DFT results

orthorhombic Ga4AlP4Sb (Imm2, No. 44), -1% biaxial strain in the (001) plane by DFT (PBEsol) (remark: without LO-TO splitting) => top optical phonon 440 cm⁻¹
rhombohedral LiCNS (R3m, No. 160) by rev-vdW-DF2 => mean electron mass 1.26 electron masses
trigonal MgCd2S3 (P-3m1, No. 164), +3% biaxial strain in the (0001) plane by RS-DDH => calculated smallest direct gap 2.532 eV
tetragonal copper(II) oxide (P4_2/mmc, No. 131) by DFT (PBEsol) => resistivity at 300 K 32.8 μΩ cm
tetragonal MgSc3Ru2 (P4/mmm, No. 123) by HSE06 hybrid DFT => volume 18.9 Å³ per atom
tetragonal Na2HgTe2 (I4/mmm, No. 139) by PBEsol+D3(BJ) (remark: doubtful) => hole mass (harmonic mean over directions) 0.643 m_e
Ti6PdPt (Pm-3), +2.25% biaxial strain in the (110) plane by HSE06 hybrid DFT => volume 16.1 Å³ per atom
orthorhombic GaIn4P2As3 (Imm2, No. 44), +3% biaxial strain in the (001) plane by HISS => calculated smallest direct gap 1.002 eV, energy relative to the unstrained cell 14.34 meV/atom, mean in-plane stress, positive in tension 2.892 GPa
orthorhombic Fe3Se (Cmcm, No. 63) by r2SCAN meta-GGA (remark: without LO-TO splitting) => top optical phonon 267 cm⁻¹
trigonal TiTa2W3 (P-3m1, No. 164) by PET-OMat-S (machine-learned potential) => energy of formation -0.05 eV per atom
cubic Ag6SbAsO8 (P23, No. 195) by r2SCAN meta-GGA (remark: doubtful: the cell and its end members may not have kept one structure) => energy of mixing from Ag3AsO4 and Ag3SbO4 in the P-43n structure 4.493 meV/atom
trigonal Ga2BP3 (P3m1, No. 156), -2.25% biaxial strain in the (0001) plane, other dimensions held by PET-OMat-S (machine-learned potential) => energy relative to the unstrained cell 12.72 meV/atom, mean in-plane stress, positive in tension -5.389 GPa
ThCr2Si2-type LaNi2As2, +0.75% biaxial strain in the (001) plane by r2SCAN meta-GGA => lattice constant a 4.144 Å, lattice constant c 10.07 Å, density 7.796 g/cm³, mean distance to the nearest neighbour 2.539 Å, shortest distance from Ni to its first shell of neighbours 2.364 Å, longest distance from Ni to its first shell of neighbours 2.364 Å [lab value: unstrained LaNi2As2 (tetragonal ThCr2Si2-type, I4/mmm): c = 9.93 Å (diffraction)]
O1-NiO2 (P-3m1) by DFT-LDA (remark: doubtful: it relaxed to a cell whose proportions differ from the given one's by over 8%) => lowest optical phonon at the zone centre (negative if imaginary) 513.6 cm⁻¹
In2Al2As3Bi (Amm2) by r2SCAN+D3(BJ) => volume 27.3 Å³ per atom
trigonal GaInAsSb (P3m1, No. 156) by HSE06 hybrid DFT (remark: doubtful: it includes the strain energy of another functional's geometry) => energy of formation -0.29 eV per atom
orthorhombic Ba3Br5Cl (Amm2, No. 38) by r2SCAN+D3(BJ)-ATM => energy of formation -2.77 eV per atom
hexagonal LaSbAs (P-6m2, No. 187) by r2SCAN+D3(BJ) (remark: doubtful) => mean Fermi velocity 7.027 10⁵ m/s
beta-trilithium antimonide by DFT-LDA => calculated band gap 0.73 eV [lab value: band gap 1.25 eV (β)]
triclinic Ba4BiSb3O10 (P1, No. 1) by DFT (PBEsol) => static permittivity 27.7
Cu2ZnGeTe4 (I-42m), -4.5% uniaxial strain along [110] by DFT (PBEsol) => energy relative to the unstrained cell 11.64 meV/atom, uniaxial stress, positive in tension -3.178 GPa
MgCdSe2 (Cm) by r2SCAN meta-GGA => volume 27.5 Å³ per atom
cubic TiFe5 (F-43m, No. 216), at 5 GPa by r2SCAN meta-GGA (remark: doubtful) => density of states within about 0.2 eV of the Fermi level 0.401 states/eV per atom, spin polarisation near the Fermi level -40.39 %, largest spin moment on one atom 3.095 μB
cubic IrCoZnGa (F-43m, No. 216) by MACE-MPA-0 (machine-learned potential) (remark: without LO-TO splitting) => top optical phonon 201 cm⁻¹